- trigonal Al3PAs2 (P3m1), in the unit cell of Ga3PAs2: GFN1-xTB (tight binding) second-order elastic constant C44 23.80 GPa, νH 0.243, speed of sound (longitudinal, polycrystalline) 4.987 km s⁻¹, polycrystalline transverse sound velocity 2.905 km s⁻¹, Debye temperature from elastic constants 335.1 K
- monoclinic CaMgZn4As4 (P2/m), (001)-plane biaxial strain: -3.6%: hybrid DFT (HSE06) computed smallest direct gap 1.212 eV
- tetragonal PbF2 (P41212), in the unit cell of SnF2: DFT (LDA) computed smallest direct gap 4.045 eV [lab value: unstrained PbF2 (cubic, Fm-3m): band gap = 5.0 eV]
- orthorhombic CoRuPt2Ni4 (Pmmm): SevenNet-l3i5 (machine-learned potential) bulk modulus K 218 GPa
- trigonal MgCu2O3 (P3m1): PET-OMat-S (machine-learned potential) V/N 12 Å³ per atom [lab value: MgCu2O3 (Pmmn): volume = 9.94 Å³/atom (diffraction)]
- rhombohedral Al7P3As2Sb2 (R3m), (0001)-plane biaxial strain: -1.5%: SevenNet-0 (machine-learned potential) V/N 23 Å³ per atom
- monoclinic Na2CuF4 (P21/c), (100)-plane biaxial strain: +1.5%: DFT (PBEsol) cell parameter a 3.262 Å, cell parameter along the b axis 9.355 Å, unit-cell edge length c 5.715 Å, crystallographic density Dx 3.538 g/cm^3, average nearest-neighbor distance 2.020 Å, shortest F–X distance (X in the first shell) 1.909 Å [lab value: Na2CuF4 (P21/c): a = 3.267 Å (single crystal, single-crystal X-ray diffraction, on the paper's own axes)]
- monoclinic YSc4InN6 (Cm), sheared by +2.4% between the [010] and [001] axes: DFT (PBEsol) (remark: doubtful) static k value 57
- trigonal PbSi7C8 (P3m1): DFT (r2SCAN) hole eff. mass (directional harmonic avg.) 0.640 m_e
- hexagonal TaMoS4 (P-6m2): PET-OMat-S (machine-learned potential) (remark: doubtful: it includes the strain energy of another functional's geometry) formation enthalpy -0.9 eV atom⁻¹
- rhombohedral PdCoAl4 (R-3m), pressure: 10 GPa: LAK density of states within about 0.2 eV of the Fermi energy 0.420 states/eV per atom
- InSe, 2D sheet: DFT (PBEsol) electron affinity 3.7 eV
- orthorhombic Au3Ag3Sn2 (Pmm2): PW91 (remark: doubtful: it includes the strain energy of another functional's geometry) formation enthalpy 0.0 eV atom⁻¹
- hexagonal In2ScLaO6 (P-6m2): MACE-MPA-0 (machine-learned potential) arithmetic mean of the Voigt and Reuss shear moduli 16.85 GPa, Hill-averaged Young's modulus 48.32 GPa, second-order elastic constant C11 176.8 GPa, second-order elastic constant C12 170.4 GPa, second-order elastic constant C13 65.15 GPa, second-order elastic constant C33 173.3 GPa
- cubic Pb3NP (Pm-3m): MACE-MPA-0 (machine-learned potential) V/N 24 Å³ per atom
- rhombohedral ordered Ge2.5Si0.5N4 (R-3m): HSE06@PBE computed smallest direct gap 3.252 eV
- zinc-blende CdSe (F-43m), -1.5% uniaxial strain along [001]: bond-order (force field) (remark: without LO-TO splitting) maximum zone-center phonon frequency (no LO-TO splitting) 229 cm-1 [lab value: unstrained CdSe (zincblende, F-43m): zone-centre TO phonon = 169 cm⁻¹ (300 K)]
- Ga4AlNAs4 (R3m): DFT (PBEsol) V/N 20 Å³ per atom
- monoclinic Sc5InN6 (C2/m): DFT (r2SCAN) (remark: doubtful: it includes the strain energy of another functional's geometry) formation enthalpy -1.8 eV atom⁻¹
- cubic LuIn3 (Pm-3m): SCAN density of states within about 0.2 eV of the Fermi energy 0.399 states/eV per atom
- orthorhombic ordered AlP0.5As0.25Sb0.25 (Pmm2), uniaxial strain ε = +1% along [100]: DFT (PBE) (remark: doubtful) direction-averaged optical dielectric constant 9.645, zero-frequency electronic refractive index (directional average) 3.106
- B2 NiAl, (001)-plane biaxial strain: -1.5%: DFT (PBEsol) (remark: without LO-TO splitting) maximum zone-center phonon frequency (no LO-TO splitting) 310 cm-1
- tetragonal Ba2CaTi3O9 (P4/mmm): vdW-DF-C09 (remark: doubtful: it includes the strain energy of another functional's geometry) formation enthalpy -3.5 eV atom⁻¹
- trigonal ordered Cd0.5Hg0.25Zn0.25Te (P3m1), P3m1 chemical order, 10% hetero-pairs: DFT (LDA) (remark: doubtful: it includes the strain energy of another functional's geometry) relative energy vs. the P3m1 ordering with 20% heteroatomic pairs -0.282 meV per atom